* VRuIr2O8 (Immm): DFT (r2SCAN) (remark: without LO-TO splitting) highest phonon wavenumber at q = 0 (without LO–TO splitting) 722 cm-1
* trigonal Ga3AlN3As (P3m1): DFT (r2SCAN) (remark: without LO-TO splitting) highest phonon wavenumber at q = 0 (without LO–TO splitting) 649 cm-1
* tetragonal TaAg2Cu3 (P4mm): hybrid DFT (HSE06) (remark: without LO-TO splitting) highest phonon wavenumber at q = 0 (without LO–TO splitting) 210 cm-1
* hexagonal Sn2S (P63/mmc): HSE12 (remark: without LO-TO splitting) highest phonon wavenumber at q = 0 (without LO–TO splitting) 151 cm-1
* rhombohedral Cd5S4Se (R3m), at p = 6 GPa: PET-OMat-S (machine-learned potential) (remark: without LO-TO splitting) highest phonon wavenumber at q = 0 (without LO–TO splitting) 319 cm-1
* orthorhombic ScHgGaAl (Pmmm): DFT (LDA) (remark: without LO-TO splitting) highest phonon wavenumber at q = 0 (without LO–TO splitting) 290 cm-1
* cubic NdNi4Ag (F-43m): PET-OMat-S (machine-learned potential) (remark: without LO-TO splitting) highest phonon wavenumber at q = 0 (without LO–TO splitting) 274 cm-1
* tetragonal Mg2WAu3 (P4/mmm): MACE-MPA-0 (machine-learned potential) (remark: without LO-TO splitting) highest phonon wavenumber at q = 0 (without LO–TO splitting) 255 cm-1
* hcp In: hybrid DFT (HSE06) (remark: without LO-TO splitting) highest phonon wavenumber at q = 0 (without LO–TO splitting) 113 cm-1
* orthorhombic CN (Pnnm), uniaxial strain ε = -1% along [010]: DFT (r2SCAN) (remark: without LO-TO splitting) highest phonon wavenumber at q = 0 (without LO–TO splitting) 1357 cm-1 [observed: unstrained CN (Pbca): highest zone-centre phonon = 2340 cm⁻¹ (20 K, Raman spectroscopy)]
* orthorhombic Y2RuFeZn (Imm2): DFT (r2SCAN) (remark: without LO-TO splitting) highest phonon wavenumber at q = 0 (without LO–TO splitting) 213 cm-1
* RbLiSnCl6 (P312), +1.6% biaxial strain in the (0001) plane, other dimensions held: PET-OMat-S+D3(BJ) (machine-learned potential) (remark: without LO-TO splitting) highest phonon wavenumber at q = 0 (without LO–TO splitting) 305 cm-1